Task: estimate the DD-RSH-CAM with spin-orbit coupling result for AlGa3Se4 (space group P63mc, #186).
Answer: calculated E_g^dir − E_g (DD-RSH-CAM) 0.41 eV

Task: estimate the HSE06 result for CdTe (space group P6422).
Answer: calculated smallest valence-to-conduction band separation at the same k-point 1.08 eV and calculated E_g^SOC 0.81 eV
Experiment gives CdTe (F-43m) a band gap of 1.45 eV (298 K). Experiment gives CdTe (phase not stated) a band gap of 1.5 eV (rounded value).

Task: estimate the r²SCAN+rVV10 result for SnHg3Li3 (space group R3m, #160).
Answer: heat of formation -0.3 eV atom⁻¹

Task: estimate the r²SCAN+rVV10 result for the (041) surface of Sc5W2C7 (space group Cmmm).
Answer: surface energy per unit area 1.8 J/m^2

Q: What does HSE06 give for MgTi2O2(PO4)2 (space group P21/c)?
A: The calculated E_g is 5.1 eV.
As measured, it has a band gap of 3.37 eV (powder, diffuse reflectance).

Task: estimate the r²SCAN+rVV10 result for a (01-12)-oriented 1T-molybdenum(IV) sulfide surface (remark: perhaps lowered by a distortion).
Answer: surface energy per unit area 0.3 J/m^2

Task: estimate the r²SCAN result for witherite (barium carbonate) (space group Pnma, #62).
Answer: bulk modulus 54 GPa
In the lab, it shows a bulk modulus of 48 GPa (powder, high-pressure X-ray diffraction).

Task: estimate the r²SCAN result for a (110)-oriented Ag3RbTe2 surface (space group C2/m, #12).
Answer: surface energy per unit area 0.3 J/m^2

Task: estimate the r²SCAN+rVV10 result for AsTeSe4 (space group C2/m).
Answer: calculated E_g 0.0 eV

Q: What does HSE06 give for paraelectric LN (space group R-3c, #167)?
A: The calculated E_g is 4.0 eV.
In experiments on LiNbO3 (R3c), the band gap is 4.0 eV (approximate).

Q: What does r²SCAN give for nickel orthotitanate (space group Fd-3m, #227)?
A: The V/N is 10 Å³/atom.

Q: What does r²SCAN give for the (-112) surface of Sr5Bi3O12 (space group P-1)?
A: The surface energy per unit area is 0.9 J/m^2.

Task: estimate the B3LYP result for Ca3NiZr4As8O32 (space group Fmm2, #42) (remark: the magnetic order is undecided).
Answer: total magnetic moment per atom 0.0 μB/atom

Task: estimate the r²SCAN+rVV10 result for BeLiBO3 (space group P21/c, #14).
Answer: ρ 2.56 g/cm³, signed distance to the hull of all other phases (positive above) 29 meV/atom and cohesive energy E_c 6.11 eV atom⁻¹

Task: estimate the r²SCAN result for Ni4SrAs2 (space group R-3m, #166).
Answer: E_surf for the lowest-energy termination of the most easily formed face 1.14 J/m^2 and Φ (lowest-energy face, lowest-energy termination) 2.60 eV

Q: What does HSE06 give for Gd5Si2BO13 (space group Pm, #6)?
A: The calculated E_g is 6.2 eV.